CaB3O3(OH)5·4H2O (space group P21/c, #14) | r2SCAN+D4 | V/N: 8.2 Å3/atom
Al2 Ca3 O12 Si3 (space group Ia-3d, #230) | vdW-DF3-opt2 | P-wave velocity: 9.16 km s⁻¹ | transverse elastic wave velocity: 5.36 km s⁻¹ | ΘD: 809 K [expt.: longitudinal speed of sound = 9.331 km/s (295 K, Voigt-Reuss-Hill average of measured elastic constants), transverse speed of sound = 5.43 km/s (grossular (garnet)), Debye temperature = 824 K (grossular garnet, 300 K)]
beta-cadmium tellurite | rev-vdW-DF2 | V/N: 15.0 Å3/atom [expt.: volume = 14.95 Å³/atom (293 K, diffraction)]
rock salt thulium arsenide | rVV10 | enthalpy of formation: -1.46 eV per atom [expt.: formation enthalpy = -72.8 kcal/mol (NaCl structure)]